Simulation summary

At the DFT (PBE) level, Ru6PtNiSi4 [Pm] shows a ΔEf of -0.4 eV per atom.
At the DFT (PBE) level, β-diniobium nitride (-3.6% biaxial strain in (0001), no Poisson relaxation) (remark: doubtful: the k-mesh, or the interpolation on it, may be too coarse) shows a DOS near EF (about ±0.2 eV) of 0.340 states/eV per atom.
At the GW (G0W0@PBEsol) level, α-GeSe [Pnma] shows a calculated minimum vertical band gap of 1.173 eV. Experimentally, it has a smallest direct gap of 1.15 eV (single crystal, room-temperature absorption).
At the DFT-LDA level, Zr3MoN4 [Cmmm] shows a DOS near EF (about ±0.2 eV) of 0.316 states/eV per atom.
According to r2SCAN meta-GGA, YGa2N3 [P3m1] has a hole effective mass (harmonic mean over directions) of 2.447 m0.
At the DFT (PBEsol) level, CoAlCu2 [P4mm] (in the CoNiCu2 lattice) shows a net magnetic moment μ of 0.1 Bohr magnetons per atom.
According to DFT (PBE), NaLiClBr [R3m] (at 1 gigapascals) (remark: without LO-TO splitting) has a highest phonon wavenumber at q = 0 (without LO–TO splitting) of 299 cm-1.
At the DFT (PBE) level, tetragonal barium peroxide [I4/mmm] (+1.5% [110] uniaxial strain) shows a volume per atom of 17 A^3/atom. When unstrained BaO2 (I4/mmm) is measured, the volume is 16.33 Å³/atom (diffraction).
At the PBE+D3(BJ) level, SnSSe [P-3m1] shows a lowest zone-center optical phonon frequency (negative if imaginary) of 31.29 cm-1.
At the DFT (PBE) level, SrPbCl4 [R-3m] shows a single-crystal elastic constant C33 of 45.66 GPa, a single-crystal elastic constant C44 of 18.03 GPa, a Poisson's ratio from the Hill-averaged bulk and shear moduli of 0.347, a polycrystalline P-wave velocity of 3.526 km/s, a transverse acoustic velocity vT in polycrystalline form of 1.708 km/s and a Debye temperature derived from elastic moduli of 185.6 K.
At the GW (G0W0@PBE) level, WMoS2Se2 [P-6m2] (+1% [1-100] uniaxial strain) (remark: doubtful) shows a calculated band gap Eg of 1.2 eV. Measurements on WMoS2Se2 (alloy, P63/mmc) find an optical gap of 1.74 eV (nanostructure, UV-Vis absorbance).
At the DFT (PBEsol) level, Ga3P2As [P3m1] (at 2 gigapascals) (remark: without LO-TO splitting) shows a highest phonon wavenumber at q = 0 (without LO–TO splitting) of 376 cm-1.
According to GW (G0W0@PBE), K2TaNbO6 [P4/mmm] has a calculated band gap Eg of 2.7 eV. Experiment gives KTa0.5Nb0.5O3 (alloy) a band gap of 3.6 eV.
According to DFT (PBE), Nb2WCN2 [Amm2] has a lattice parameter along the a axis of 2.868 Å, a b of 8.862 Å, a c lattice constant of 5.115 Å, a mass per unit volume of 10.47 g cm⁻³ and a mean nearest-neighbour distance of 2.210 Å.
According to DFT-LDA, ordered ZrS1.5Te0.5 [Pmn21] (-3% (010) biaxial strain) (remark: doubtful) has a DOS near EF (about ±0.4 eV) of 0.433 states/eV per atom.
According to DFT (PBEsol), CaCu5-type YNi5 (+3% biaxial strain in (0001), no Poisson relaxation) has a net magnetic moment μ of 0.2 Bohr magnetons per atom.